DFT results

[r²SCAN] Sr4Si3O10 (I4/mmm): atomic volume = 10.7 Å^3/atom
[DFT-LDA] TaSi2C3 (P3m1): calculated bandgap energy = 0.00 eV
[HSE06+D3] CO2 (P42/mnm, tetragonal) (remark: doubtful: two programs disagree under rVV10): unit-cell edge length a = 4.338 Å
[rev-vdW-DF2] CdSiS (P3m1): ΔEf = -0.08 eV per atom
[r²SCAN] FeRuCaP2 (I-4m2, tetragonal): electronic DOS in a window of about ±0.2 eV centered on the Fermi energy = 0.333 states/eV per atom
[GGA-PBEsol] cubic TiSrO3 (Pm-3m, cubic), shear strain of +4.5% between the [001] and [110] directions (remark: doubtful: two programs disagree under PBEsol): reflectivity at 589 nm = 24.09 %, k (193 nm) = 0.748
[BEEF-vdW] Nb (Im-3m, cubic), uniaxial strain ∥ [001]: -3%: atomic volume = 18.1 Å^3/atom; vs lab value: unstrained Nb (Im-3m): volume = 18.07 Å³/atom (diffraction)
[GGA-PBEsol] ordered Mg0.125Cd0.5Zn0.375S (P3m1, trigonal), uniaxial strain ∥ [0001]: +0.8%: atomic volume = 22.4 Å^3/atom
[PET-OMat-S (machine-learned potential)] HfO2 (Pca21, orthorhombic): incompressibility = 206 GPa; vs lab value: HfO2 (PbCl2 type, Pnma): bulk modulus = 340 GPa
[HSE06+BSE] NiN4H6O4 (C2/m, monoclinic), P = 6 GPa: median optical excitation energy = 7.866 eV
[r²SCAN] VTiTaC3 (Imm2): unit-cell edge length a = 3.063 Å, b-axis lattice constant = 4.338 Å, unit cell dimension c = 9.155 Å, ρ = 8.622 g/cc, mean NN distance = 2.139 Å
[PET-OMat-S (machine-learned potential)] Bi4IrCo3Ti4 (P-43m, cubic): minimum optical phonon frequency ω_min at the Γ point (imaginary modes negative) = 55.36 cm^-1
[rVV10] C10H10Au2Cl2N2O2 (P-1) (remark: doubtful): reciprocal of the direction-averaged inverse hole effective mass = 5.710 mₑ
[rev-vdW-DF2] Mo3SnSe2Te6 (P3m1, trigonal): electronic DOS in a window of about ±0.4 eV centered on the Fermi energy = 0.278 states/eV per atom
[GGA-PBEsol] Al3Fe5 (Im-3m, cubic): electronic DOS in a window of about ±0.2 eV centered on the Fermi energy = 0.965 states/eV per atom, spin polarization near the Fermi level = -43.59 %, maximum spin magnetic moment on a single atom = 2.129 μ_B, magnetocrystalline anisotropy K per atom (K > 0 for an easy axis) = 0.000 meV atom⁻¹, MCA energy density (+ easy axis, − easy plane) = 0.000 MJ/m³, orbital part of the moment on the most strongly magnetic element = 0.032 μ_B
[GGA-PBEsol] MgCs2Ge (Cmcm, orthorhombic) (remark: without LO-TO splitting): ω_max(Γ) = 322 cm^-1
[MACE-MPA-0 (machine-learned potential)] NpCuNO (P4/nmm): minimum optical phonon frequency ω_min at the Γ point (imaginary modes negative) = -70.85 cm^-1
[vdW-DF-cx] Cs3SO4F (I4/mcm, tetragonal): calculated minimum vertical band gap = 5.598 eV
[HSE] In3Sb2As (I4/mmm), +1.6% uniaxial strain along [110]: electronic DOS in a window of about ±0.2 eV centered on the Fermi energy = 0.488 states/eV per atom
[HSE] Ga6BAs7 (R3m, rhombohedral): calculated minimum vertical band gap = 0.648 eV
[HSE06+D3] Sn6H16O4P2 (P-1, triclinic): atomic volume = 16.3 Å^3/atom
[GGA-PBEsol] FePdPtAu5 (Pmm2) (remark: not the ground state): longitudinal sound velocity vl (polycrystalline) = 3.607 km/s, vt (polycrystal) = 1.308 km/s, Debye characteristic temperature from elastic data = 176.0 K
[r2SCAN+rVV10] Pt2MnSe6 (C2/m, monoclinic), magnetic moments reversed on every other (010) plane: maximum spin magnetic moment on a single atom = 3.391 μ_B, total energy relative to the ferromagnetically initialized calculation = 11.18 meV per Mn atom
[GGA-PBEsol] TaNb2Cr2N5 (Imm2): electronic DOS in a window of about ±0.2 eV centered on the Fermi energy = 0.491 states/eV per atom, spin polarization near the Fermi level = 13.58 %, maximum spin magnetic moment on a single atom = 2.193 μ_B
[HSE] NaO2Cl (Cmcm, orthorhombic): calculated minimum vertical band gap = 4.854 eV
[SOGGA] Lu2SbO2 (I4/mmm, tetragonal): electronic DOS in a window of about ±0.2 eV centered on the Fermi energy = 0.120 states/eV per atom
[GAM] ordered Mg0.5Cd0.5S0.75Se0.25 (Cmm2, orthorhombic): conduction-band effective mass = 0.21 mₑ
[DFT-LDA] GaS (Pnnm, orthorhombic): incompressibility = 46 GPa; vs lab value: GaS (P63/mmc): bulk modulus = 37 GPa
[r²SCAN] GdCsO2 (P63/mmc, hexagonal): ΔEf = -2.85 eV per atom
[r²SCAN] SnWBa4O8 (P4/mmm, tetragonal): electronic DOS in a window of about ±0.4 eV centered on the Fermi energy = 0.211 states/eV per atom
[HSE] SnGa2GeO7 (Cm, monoclinic): atomic volume = 12.2 Å^3/atom
[SevenNet-l3i5 (machine-learned potential)] CdRb2Si (Cmcm, orthorhombic): GH = 6.14 GPa, E_Hill = 16.32 GPa, Poisson's ratio νH in the Hill approximation = 0.330, longitudinal sound velocity vl (polycrystalline) = 2.676 km/s, vt (polycrystal) = 1.348 km/s, Debye characteristic temperature from elastic data = 133.5 K